First-principles data

[r2SCAN+rVV10] anti-Ruddlesden-Popper Ca4Sb2O in I4/mmm: mean atomic volume = 25.2 Å³ per atom; vs measured: volume = 25.53 Å³/atom (diffraction)